RbSm2CuS4 (Cmcm): calculated and measured properties

Volume. Calculations give 24.11 Å³/atom with r2SCAN+rVV10, 24.67 Å³/atom with hybrid DFT (HSE06) and 24.55 Å³/atom with DFT (r2SCAN). Experiment gives 24.17 Å³/atom (diffraction).